DFT results

G0W0 from r2SCAN predicts that monoclinic indium niobate has a least direct gap by G0W0 from r2SCAN of 5.17 eV and an excess of the least direct gap over the band gap by G0W0 from r2SCAN of 0.12 eV. G0W0 from r2SCAN gives bixbyite indium oxide a least direct gap by G0W0 from r2SCAN of 2.85 eV and an excess of the least direct gap over the band gap by G0W0 from r2SCAN of 0.00 eV. Experiment gives In2O3 (Ia-3) a band gap of 2.9 eV (bixbyite, direct). G0W0 from r2SCAN gives gallium antimonide a least direct gap by G0W0 from r2SCAN of 0.92 eV and an excess of the least direct gap over the band gap by G0W0 from r2SCAN of 0.00 eV. Measurements on it find a band gap of 0.7 eV (cubic, 300 K). G0W0 from r2SCAN gives Ga1 Na1 Te2 (space group #140) (start: r²SCAN) a least direct gap by G0W0 from r2SCAN of 1.45 eV and an excess of the least direct gap over the band gap by G0W0 from r2SCAN of 0.20 eV. G0W0 from r2SCAN predicts that O12 Sc1 Y7 (space group #15) has a least direct gap by G0W0 from r2SCAN of 6.11 eV and an excess of the least direct gap over the band gap by G0W0 from r2SCAN of 0.00 eV. G0W0 from r2SCAN predicts that calcite-type ScBO3 (space group R-3c) has a least direct gap by G0W0 from r2SCAN of 7.60 eV and an excess of the least direct gap over the band gap by G0W0 from r2SCAN of 0.00 eV. G0W0 from r2SCAN gives perovskite SrBiO₃ a least direct gap by G0W0 from r2SCAN of 2.12 eV and an excess of the least direct gap over the band gap by G0W0 from r2SCAN of 0.82 eV. G0W0 from r2SCAN predicts that Al2 In1 N3 (space group #36) has a least direct gap by G0W0 from r2SCAN of 3.03 eV. G0W0 from r2SCAN predicts that wurtzite cadmium telluride (space group #186) has a least direct gap by G0W0 from r2SCAN of 1.86 eV and an excess of the least direct gap over the band gap by G0W0 from r2SCAN of 0.00 eV. Experimentally, CdTe (P63mc) has a band gap of 1.47 eV (film, UV-Vis absorption). G0W0 from r2SCAN gives Br8 Ca3 K2 (space group #12) a least direct gap by G0W0 from r2SCAN of 7.72 eV and an excess of the least direct gap over the band gap by G0W0 from r2SCAN of 0.09 eV. G0W0 from r2SCAN gives Ga1 P1 S1 Zn1 (space group #160) (start: r²SCAN) a least direct gap by G0W0 from r2SCAN of 3.04 eV and an excess of the least direct gap over the band gap by G0W0 from r2SCAN of 0.02 eV. G0W0 from r2SCAN predicts that In1 S3 Si1 (space group #162) (start: r²SCAN) has a least direct gap by G0W0 from r2SCAN of 3.27 eV and an excess of the least direct gap over the band gap by G0W0 from r2SCAN of 0.69 eV.